Calculated properties

We ran r2SCAN on Na3Li8Ti19WB48 (space group P6/mmm) and found that its calculated bandgap is 0.00 eV.
We ran HSE06 on monoclinic WTeSe (space group C2/m) and found that its calculated bandgap is 0.00 eV.
As measured, GaN (F-43m) has a band gap of 3.3 eV (cubic). We ran r2SCANh on cubic GaN and found that its calculated bandgap is 2.93 eV.
We ran HSE06 on triclinic BC18O2F15 (space group P-1) and found that its calculated bandgap is 4.81 eV.
When Sr2Ga2Se5 (space group Pbca) is calculated with HSE06, the calculated bandgap is 2.78 eV.
When tetragonal ordered BeTe0.5Se0.5 (space group P4_12_12) is calculated with HSE06, the calculated bandgap is 3.05 eV.
As measured, V2O5 (orthorhombic layered (Pmmn)) has an optical gap of 2.3 eV (single crystal, 300 K, transmission EELS). We ran HSE06 on orthorhombic V2O5 (space group Fdd2) and found that its calculated bandgap is 4.18 eV.
When monoclinic NaAlP2S6 (space group C2) is calculated with r2SCAN+rVV10, the calculated bandgap is 3.09 eV.
As measured, SnSe2 (phase not stated) has a band gap of 1.0 eV (single crystal, indirect). When orthorhombic SnSe2 (space group Fdd2) is calculated with HSE06, the calculated bandgap is 2.40 eV.
When orthorhombic CaScTiO4F (space group Pnma) is calculated with HSE06, the calculated bandgap is 5.18 eV.
When monoclinic LiCu2Mg2Be2Al3S10 (space group P2_1) is calculated with HSE06, the calculated bandgap is 4.02 eV.
We ran r2SCAN+rVV10 on hexagonal Sc3Zr2ZnSb3 (space group P6_3/mcm) and found that its calculated bandgap is 0.00 eV.
We ran HSE06 on trigonal Mg2ZnTe3O12 (space group P-31m) and found that its calculated bandgap is 3.30 eV.
We ran HSE06 on monoclinic Cs2BiS2 (space group Pc) and found that its calculated bandgap is 2.18 eV.
When Cs2InGaTeS3 (space group Cm) is calculated with HSE06, the calculated bandgap is 3.36 eV.
When cubic La3Cu3As4 (space group I-43d) is calculated with HSE06, the calculated bandgap is 0.92 eV.
When monoclinic CaLu2ZrTe6 (space group C2/m) is calculated with G0W0 with spin-orbit coupling, the calculated bandgap is 1.17 eV.
When cubic ordered Mg0.75Hg0.25S (space group P-43m) is calculated with HSE06, the calculated bandgap is 2.98 eV.
We ran HSE06 on trigonal La5Au2Bi3Sb2 (space group P-3m1) and found that its calculated bandgap is 0.00 eV.
We ran HSE06 on orthorhombic Cs2CuMnSe2S2 (space group Fdd2) and found that its calculated bandgap is 0.76 eV.
When RhTe (space group P21/c) is calculated with r2SCAN+rVV10, the calculated bandgap is 0.00 eV.
We ran HSE06 on orthorhombic Mo3O8(NO3)2 (space group Imm2) and found that its calculated bandgap is 3.14 eV.
We ran r2SCAN+U on cubic Lu3TiO6 (space group Ia-3) and found that its calculated bandgap is 2.06 eV.
When WAlC2 (space group P63/mmc) is calculated with r2SCAN, the calculated bandgap is 0.00 eV.